First-principles data

| crystal | symmetry | method | theoretical least direct gap [eV] | theoretical band gap with spin-orbit coupling [eV] | theoretical least direct gap with spin-orbit coupling [eV] | lab value |
|---|---|---|---|---|---|---|
| CsTlSnO3 | C2/c | HSE06 hybrid DFT | 3.37 | 3.07 | 3.14 | - |
| WTe2 | P-6m2 | HSE06 hybrid DFT | 1.45 | 0.97 | 1.02 | WTe2 (1T' monolayer, Pmn21): band gap 0.06 eV (monolayer, film, ARPES) |
| NaBa3PaO6 | R-3c | HSE06 hybrid DFT | 5.52 | 5.22 | 5.25 | - |
| GaSbF6 | C2/m | HSE06 hybrid DFT | 5.53 | 4.94 | 5.46 | - |